How well do first-principles methods describe SmCoB5O10 (P21/c)?

Volume. Calculations give 9.07 Å³/atom with r2SCAN+U. Measurements give 9.06 Å³/atom (diffraction).